1. Cd2Ti3O8 (C2/m): DFT (r2SCAN) average volume per atom 12 Å3/atom
2. orthorhombic Au2PdY (Pmmn, #59): DFT (LDA) average volume per atom 18 Å3/atom
3. triclinic ordered SiTe0.25S0.75 (P-1, #2): r2SCAN+D4 average volume per atom 21 Å3/atom
4. hexagonal PdCeSb (P63/mmc, #194): DFT (r2SCAN) average volume per atom 25 Å3/atom
5. trigonal MoNa3Cl6 (P-31c, #163): r2SCAN+U+rVV10 average volume per atom 24 Å3/atom [observed: volume = 25.05 Å³/atom (293 K, diffraction)]
6. trigonal Al3Mn4V2 (P-3m1, #164): DFT (r2SCAN) average volume per atom 14 Å3/atom
7. orthorhombic Sr24Sb8B8SeO23 (Amm2, #38): r2SCANh average volume per atom 22 Å3/atom
8. AgCuAl2Te4 (I-4): r2SCANh average volume per atom 29 Å3/atom